First-principles data

At the revPBE+D3 level, Ge1 Li2 O3 (Cmc21, #36) shows a G (polycrystalline average) of 41.7 GPa, an E_iso of 106 GPa, a polycrystalline Poisson's ratio ν of 0.266, an elastic stiffness constant C11 of 132 GPa, an elastic stiffness constant C12 of 50.4 GPa and an elastic stiffness constant C13 of 49.1 GPa. According to LAK, layered LiCoO2 has a G (polycrystalline average) of 96.7 GPa, an E_iso of 241 GPa, a polycrystalline Poisson's ratio ν of 0.247, an elastic stiffness constant C11 of 394 GPa, an elastic stiffness constant C12 of 99.0 GPa and an elastic stiffness constant C13 of 64.8 GPa. Measurements on it find a shear modulus of 80 GPa (pulse-echo ultrasound), a Young's modulus of 198 GPa (pulse-echo ultrasound) and a Poisson's ratio of 0.24 (pulse-echo ultrasound). At the vdW-DF-cx level, Ba4 O10 Ru3 (Cmce, #64) shows a G (polycrystalline average) of 47.2 GPa, an E_iso of 124 GPa, a polycrystalline Poisson's ratio ν of 0.314, an elastic stiffness constant C11 of 184 GPa, an elastic stiffness constant C12 of 78.0 GPa and an elastic stiffness constant C13 of 73.2 GPa. At the vdW-DF-cx level, C2 Ce1 Ni1 (Amm2, #38) shows a G (polycrystalline average) of 66.6 GPa, an E_iso of 176 GPa, a polycrystalline Poisson's ratio ν of 0.324, an elastic stiffness constant C11 of 201 GPa, an elastic stiffness constant C12 of 86.2 GPa and an elastic stiffness constant C13 of 123 GPa. According to r2SCAN+D3, bcc Fe has a G (polycrystalline average) of 68.7 GPa, an E_iso of 183 GPa, a polycrystalline Poisson's ratio ν of 0.332, an elastic stiffness constant C11 of 232 GPa, an elastic stiffness constant C12 of 157 GPa and an elastic stiffness constant C13 of 157 GPa. As measured, it has a shear modulus of 81.6 GPa (293 K, soft), a Young's modulus of 207 GPa (α, bcc, 298 K), a Poisson's ratio of 0.28 (welded), a C11 of 228 GPa (single crystal, 298 K, adiabatic) and a C12 of 134.7 GPa (α, single crystal). According to revPBE+D3, chalcopyrite AgGaS2 has a G (polycrystalline average) of 10.4 GPa, an E_iso of 29.7 GPa, a polycrystalline Poisson's ratio ν of 0.425, an elastic stiffness constant C11 of 84.8 GPa, an elastic stiffness constant C12 of 56.9 GPa and an elastic stiffness constant C13 of 59.0 GPa. Experiment gives AgGaS2 (I-42d) a shear modulus of 19 GPa, a Young's modulus of 52 GPa, a Poisson's ratio of 0.37, a C11 of 87.9 GPa (tetragonal, single crystal, 298 K), a C12 of 58.4 GPa (chalcopyrite, Brillouin scattering) and a C13 of 59.2 GPa (chalcopyrite, Brillouin scattering). At the optB86b-vdW level, B1 LiBr shows a G (polycrystalline average) of 19.2 GPa, an E_iso of 46.9 GPa, a polycrystalline Poisson's ratio ν of 0.223, an elastic stiffness constant C11 of 51.3 GPa, an elastic stiffness constant C12 of 16.7 GPa and an elastic stiffness constant C13 of 16.7 GPa. When LiBr (Fm-3m) is measured, the shear modulus is 14.7 GPa (rock salt, 300 K, Hill average of single-crystal elastic constants, ultrasonic pulse), the Young's modulus is 37.67 GPa (NaCl structure, polycrystal, 298 K, Voigt-Reuss-Hill average of single-crystal constants, from single-crystal elastic constants), the Poisson's ratio is 0.253 (rock salt, 295 K, Hill average of single-crystal elastic constants, ultrasonic pulse), the C11 is 39.4 GPa (rocksalt) and the C12 is 18.8 GPa (rock salt, single crystal). At the r2SCAN+D4 level, rock-salt SrTe shows a G (polycrystalline average) of 23.1 GPa, an E_iso of 57.0 GPa, a polycrystalline Poisson's ratio ν of 0.236, an elastic stiffness constant C11 of 86.2 GPa, an elastic stiffness constant C12 of 10.9 GPa and an elastic stiffness constant C13 of 10.9 GPa. According to vdW-DF-cx, spinel ZnGa2O4 has a G (polycrystalline average) of 79.9 GPa, an E_iso of 209 GPa, a polycrystalline Poisson's ratio ν of 0.309, an elastic stiffness constant C11 of 249 GPa, an elastic stiffness constant C12 of 149 GPa and an elastic stiffness constant C13 of 149 GPa. Experimentally, ZnGa2O4 (Fd-3m) has a Young's modulus of 227 GPa (polycrystal). According to SCAN, C15 Laves phase TaV2 has a G (polycrystalline average) of 28.3 GPa, an E_iso of 81.2 GPa, a polycrystalline Poisson's ratio ν of 0.436, an elastic stiffness constant C11 of 256 GPa, an elastic stiffness constant C12 of 191 GPa and an elastic stiffness constant C13 of 191 GPa. Experimentally, it has a shear modulus of 47.8 GPa (10 K, resonant ultrasound spectroscopy) and a Poisson's ratio of 0.375 (300 K, resonant ultrasound spectroscopy). Experimentally, TaV2 (alloy, Im-3m) has a Young's modulus of 143.8 GPa (295 K, resonant ultrasound spectroscopy). At the PBE0 level, B1 YbTe shows a G (polycrystalline average) of 26.7 GPa, an E_iso of 65.0 GPa, a polycrystalline Poisson's ratio ν of 0.219, an elastic stiffness constant C11 of 93.1 GPa, an elastic stiffness constant C12 of 11.2 GPa and an elastic stiffness constant C13 of 11.2 GPa. According to rVV10, Ba1 Mn2 P2 (I4/mmm, #139) has a G (polycrystalline average) of 46.6 GPa, an E_iso of 119 GPa, a polycrystalline Poisson's ratio ν of 0.271, an elastic stiffness constant C11 of 143 GPa, an elastic stiffness constant C12 of 69.5 GPa and an elastic stiffness constant C13 of 60.1 GPa.